Simulation summary

Within vdW-DF-cx, a neutral Ge vacancy in Ge3Si3N8 (space group R3) (28-atom cell) is found to have a theoretical widest gap near the Fermi level of 2.387 eV and a theoretical gap between filled and empty levels of 0.000 eV.
H1 Si1 (space group P3̄m1) was studied in rev-vdW-DF2, where its theoretical widest gap near the Fermi level equals 2.042 eV and its theoretical gap between filled and empty levels equals 2.042 eV.
B3 AlAs was studied in HSE06+D3(BJ), where its theoretical widest gap near the Fermi level equals 2.164 eV and its theoretical gap between filled and empty levels equals 2.164 eV. Experimentally, AlAs (F-43m) has a band gap of 2.17 eV (298 K).
rutile-type SiO₂ (with +1% equibiaxial strain applied parallel to (001)) was studied in HSEsol, where its theoretical widest gap near the Fermi level equals 7.284 eV and its theoretical gap between filled and empty levels equals 7.284 eV. Measurements on unstrained SiO2 (P42/mnm) find an optical gap of 8.75 eV (single crystal, 290 K, optical absorption threshold).